formula & symmetry & case & measured & functional & remark & result \\
\hline
ZrNb2Te6 & C2/m & - & - & HSEsol & - & calculated band gap 0.00 eV \\
TiCu2Al & Fm-3m & Zn substituting for Al, 1 in 8 & - & DFT-HSE06 & - & density of states within about 0.4 eV of the Fermi level 0.313 states/eV per atom \\
ordered KTa₀.₅Nb₀.₅O₃ & No. 44 & - & KTa0.5Nb0.5O3 (alloy): band gap 3.6 eV & DSH & - & calculated widest gap near the Fermi level 4.424 eV; calculated gap between filled and empty levels 4.424 eV \\
GaGe2Sb & I-42d & (110) surface, 4.2 Å film & - & DFT-r2SCAN & doubtful: the gap is so narrow that the bands may be crossed or inverted & calculated smallest direct gap 0.278 eV \\
IrSi & P21/c & - & IrSi (Pnma): formation enthalpy -0.661 eV/atom (298 K) & DFT-r2SCAN & - & formation energy -0.67 eV per atom \\
AlIr₂W & No. 123 & - & - & SCAN+rVV10 & - & density of states within about 0.2 eV of the Fermi level 0.199 states/eV per atom; mean Fermi velocity 9.488 10⁵ m/s \\
ordered Ba₀.₂₅Ca₀.₇₅Se & No. 74 & - & - & DFT-HSE06 & - & formation energy -2.17 eV per atom \\
Cu3Au-type Ni₃Pt & - & substitutional Fe impurity at the Ni site, substitution level 1/24 & - & r²SCAN+rVV10 & - & density of states within about 0.4 eV of the Fermi level 1.065 states/eV per atom; spin polarisation near the Fermi level -70.69 %; net spin moment of the cell 25.4 μB; largest spin moment on one atom 3.282 μB \\
zirconium disulfide & No. 166 & freestanding sheet, 2 layers thick & ZrS2 (P-3m1): ionisation energy 6.9 eV (single crystal, (001) face, photoemission threshold) & DFT (LDA) & - & ionization energy 6.45 eV \\
body-centered cubic vanadium(112̄0) & - & 10.7 Å thick layer & V (Im-3m): work function 4.3 eV (bulk) & DFT-HSE06 & - & work function 4.97 eV \\
SnAu₃Pd₄(100) & No. 139 & 8.4 Å thick layer & - & DFT-PBEsol & - & work function 5.05 eV \\
Ba2LuWO6 & Fm-3m & (110) surface, 5.9 Å film & - & DFT-HSE06 & - & density of states within about 0.2 eV of the Fermi level 0.249 states/eV per atom \\